Calculated properties

GGA-PBEsol gives barium hexafluoronickelate(IV) (BaNiF₆) (R-3m, rhombohedral) (remark: without LO-TO splitting) a highest optical phonon frequency at Γ of 616 1/cm.
r²SCAN gives Si2GeO6 (Cc) a mean separation ⟨d⟩ between silicon and its 4 closest neighbors of 1.618 Å and a mean separation ⟨d⟩ between germanium and its 4 closest neighbors of 1.734 Å.
DFT-LDA predicts that K₅AgO₂Po (P4/mmm, tetragonal) has an incompressibility of 27 GPa.
PET-OMat-S (machine-learned potential) predicts that Mg6Ga3SiGe2 (C2) has an incompressibility of 52 GPa.
r²SCAN gives silver selenogallate (AgGaSe₂) (Pmn2₁, orthorhombic) a V/N of 25.2 Å³ per atom. In experiments on AgGaSe2 (I-42d), the volume is 24.26 Å³/atom (diffraction).
r2SCAN+D3(BJ) gives SrCa₃P₂ (R-3m, rhombohedral) a density of states within about 0.4 eV of the Fermi energy of 0.461 states/eV per atom, a Γ-point frequency of the computational cell's topmost phonon branch of 292.9 1/cm and a mixing energy relative to Sr₂P and Ca₂P in the R-3m structure of 2.643 meV atom⁻¹.
r²SCAN predicts that NiAlP (F-43m) (remark: without LO-TO splitting) has a highest optical phonon frequency at Γ of 319 1/cm.
GGA-PBEsol predicts that Ga (Cmcm) (at 9 GPa) has a V/N of 16.3 Å³ per atom. Experimentally, Ga (Cmcm) at ambient pressure has a volume of 18.68 Å³/atom (257 K, diffraction).
r²SCAN gives Mg₃Pt₆Co₂Ni (C2/m, monoclinic) a magnetic moment per atom of 0.49 Bohr magnetons per atom.
r2SCAN+D3(BJ) gives ZrSn₂S₄Se₂ (Cm, monoclinic) (+0.75% (010) biaxial strain) a total energy per atom referenced to zero strain of 0.606 meV atom⁻¹ and an avg. in-plane stress (+ = tension) of 0.540 GPa.
SCAN+rVV10 predicts that silver aluminum ditelluride (AgAlTe₂) (Pmn2₁, orthorhombic) (+1.6% (100) biaxial strain) has a total energy per atom referenced to zero strain of 3.000 meV atom⁻¹ and an avg. in-plane stress (+ = tension) of 1.117 GPa.
r2SCAN+SOC predicts that Zr₄LiZn₃ (P4/mmm, tetragonal) has a V/N of 18.5 Å³ per atom.
optPBE-vdW predicts that BaCrNiAs2 (I-4m2) (at 16 GPa) has a density of states within about 0.2 eV of the Fermi energy of 0.504 states/eV per atom, a near-EF spin polarization of 26.30 % and a max. atomic spin moment ms of 1.945 Bohr magnetons.
PET-OMAD-S (machine-learned potential) gives Sn₂S₃Se (Imm2, orthorhombic) a V/N of 23.7 Å³ per atom.
GGA-PBEsol predicts that Ag₂CdSnSe₂Te₂ (Fmm2, orthorhombic) has a lowest zone-centre optic mode frequency (negative when imaginary) of 24.88 1/cm.
GGA-PBEsol predicts that AgAlSiSe₄ (I-4, tetragonal) has a V/N of 23.7 Å³ per atom.
HSE predicts that Cs₂NaAsBr₂Cl₄ (I4/mmm, tetragonal) has a formation enthalpy of -1.49 eV atom⁻¹.
DD-RSH-CAM predicts that ilmenite-type calcium metastannate has a theoretical Eg^dir of 6.426 eV.
evGW@r2SCAN predicts that C₂HgN₂S₂ (P2₁/c, monoclinic) (cell parameters taken from C₂HgN₂Se₂) has a theoretical band gap of 5.78 eV.
r²SCAN predicts that Mg₂CdZnTe₄ (P-4m2, tetragonal) (at a pressure of 3 GPa) has a lattice constant a of 4.423 Å, a unit-cell edge length c of 12.59 Å, a calculated density of 4.969 g/cc, an average distance from each atom to its closest neighbor of 2.696 Å, a minimum first-shell distance around Cd of 2.773 Å and a largest Cd–ligand distance in the first coordination shell of 2.773 Å.
vdW-DF-cx gives CsMgZnBO3Br2 (R3) a conduction-band effective mass of 0.45 m0.
GGA-PBEsol predicts that Hf₂NbSb (P4/mmm, tetragonal) has an incompressibility of 137 GPa.
HSE12s gives SbN₂Se₂ (C2/m, monoclinic) a theoretical band gap of 0.00 eV.
GGA-PBEsol gives HfNbAg (P4/nmm, tetragonal) a lowest zone-centre optic mode frequency (negative when imaginary) of 68.14 1/cm.
mBEEF gives ZrCuGa₂ (P4/nmm, tetragonal) a formation enthalpy of -0.42 eV atom⁻¹.
GGA-PBEsol predicts that TiCr₅ (C2/m, monoclinic) (-0.8% (010) biaxial strain) has a lowest zone-centre optic mode frequency (negative when imaginary) of 221.9 1/cm.
HSE predicts that BaSrLu2Se6 (Cm) (on the lattice of BaSrSc2Se6) has a theoretical Eg^dir of 2.910 eV.
GGA-PBEsol predicts that magnesium metaniobate (MgNb₂O₆) (P2₁/c, monoclinic) has a VRH shear modulus G of 61.75 GPa, a Hill-averaged Young's modulus of 156.6 GPa, an energy relative to the Pbcn phase of 75.00 meV atom⁻¹, an isotropic Poisson ratio (VRH) of 0.268 and a longitudinal acoustic velocity (polycrystalline average) of 6.404 km/s.
HSE predicts that gallium orthoniobate (GaNbO₄) (I-4, tetragonal) (under uniaxial strain of -1% in the [110] direction) has a V/N of 24.8 Å³ per atom. When unstrained GaNbO4 (C2) is measured, the volume is 12.59 Å³/atom (diffraction).
DFT-LDA predicts that indium orthovanadate-III (-1.5% (100) biaxial strain) has a V/N of 12.9 Å³ per atom. Experiment gives unstrained InVO4 (Cmcm) a volume of 13.53 Å³/atom (diffraction).
MGGAC predicts that ZrTiVS6 (P3m1) (on the lattice of ZrTiSnS6) has a density of states within about 0.2 eV of the Fermi energy of 0.364 states/eV per atom, a near-EF spin polarization of 94.57 % and a max. atomic spin moment ms of 1.405 Bohr magnetons.
MACE-MPA-0 (machine-learned potential) predicts that Ag2MnSiS3Se (Cm) (remark: without LO-TO splitting) has a highest optical phonon frequency at Γ of 455 1/cm.